Simulation summary

* RhAsS (space group Pca21): r2SCAN mean atomic volume 16.3 A^3/atom
* ThAsTe (space group I4/mmm): r2SCAN+rVV10 mean atomic volume 27.2 A^3/atom
* Li3Ge (space group R-3m): r2SCAN mean atomic volume 15.1 A^3/atom
* LaOS (space group C2/m): r2SCAN mean atomic volume 19.6 A^3/atom [experiment: LaOS (Cmce): volume 19.43 Å³/atom (diffraction)]
* InSb2Se4Br (space group C2/m): r2SCAN+rVV10 mean atomic volume 27.7 A^3/atom [experiment: volume 27.35 Å³/atom (293 K, diffraction)]
* BaMgSi (space group Pnma): HSE06 mean atomic volume 27.7 A^3/atom [experiment: BaMgSi (P4/nmm): volume 27.88 Å³/atom (diffraction)]
* SrRh3B2 (space group P6/mmm): r2SCAN mean atomic volume 13.5 A^3/atom
* Li2AgP (space group C2/c): r2SCAN+rVV10 mean atomic volume 17.7 A^3/atom
* olivine-type NaHoGeO4: r2SCAN mean atomic volume 13.7 A^3/atom [experiment: volume 13.85 Å³/atom (diffraction)]
* CuI (space group P63/mmc): vdW-DF3-opt2 mean atomic volume 28.4 A^3/atom [experiment: CuI (F-43m): volume 29.08 Å³/atom (diffraction)]
* CoAlF6 (space group R-3), no spin: r2SCAN mean atomic volume 10.2 A^3/atom
* MgP (space group Fm-3m): r2SCAN mean atomic volume 18.8 A^3/atom
* Pd3Bi2S2 (space group C2/m): r2SCAN+rVV10 mean atomic volume 20.8 A^3/atom
* HfAl4 (space group I4/m): r2SCAN mean atomic volume 17.0 A^3/atom
* Heusler Pd2HfIn: r2SCAN mean atomic volume 17.5 A^3/atom
* LiMg4GaP4 (space group C2/m): LAK mean atomic volume 19.3 A^3/atom
* Ti2InB (space group P63/mmc): PBE mean atomic volume 16.4 A^3/atom
* NaCrSe2 (space group R-3m): r2SCAN mean atomic volume 20.7 A^3/atom [experiment: volume 20.50 Å³/atom (300 K, diffraction)]
* Ra3Al2N4 (space group Pnna): PBEsol mean atomic volume 18.4 A^3/atom
* NbSe3 (space group P2_1/m): optB86b-vdW mean atomic volume 21.3 A^3/atom
* OsPS (space group P21/c): r2SCAN mean atomic volume 15.4 A^3/atom
* CaGa2SbH2 (space group P1): r2SCAN mean atomic volume 19.3 A^3/atom
* NaHg2TaF8 (space group P2/m): HSE06 mean atomic volume 21.3 A^3/atom
* TlPb2Ta3O10 (space group Cmcm): r2SCAN mean atomic volume 13.8 A^3/atom
* Ca4PdCd3 (space group Im-3m): PBEsol mean atomic volume 25.2 A^3/atom
* Li2ZrTeO6 (space group R3): HSE06 mean atomic volume 10.7 A^3/atom [experiment: volume 10.69 Å³/atom (diffraction)]
* WReAl (space group P4mm): r2SCAN mean atomic volume 14.9 A^3/atom
* Be(N3)Cl (space group C2/m): r2SCAN+rVV10 mean atomic volume 15.6 A^3/atom
* Cs2BrCl5 (space group P2/m): r2SCAN+rVV10 mean atomic volume 31.3 A^3/atom
* Bi2O2(C4O4) (space group C2/m): r2SCAN+rVV10 mean atomic volume 13.5 A^3/atom
* Na2CaO2 (space group P-3m1): HSE06+D3 mean atomic volume 12.9 A^3/atom
* Zn2SeIBr (space group P4_2mc): HSE06+D3 mean atomic volume 27.5 A^3/atom